Calculated properties

[r²SCAN+rVV10] BaSrHfZrO6 [F-43m]: volume = 14 Å³ per atom
[r2SCAN meta-GGA] strontium metaniobate (SrNb2O6) [C2221]: volume = 13 Å³ per atom; vs experimental value: SrNb2O6 (P21/c): volume 13.18 Å³/atom (diffraction)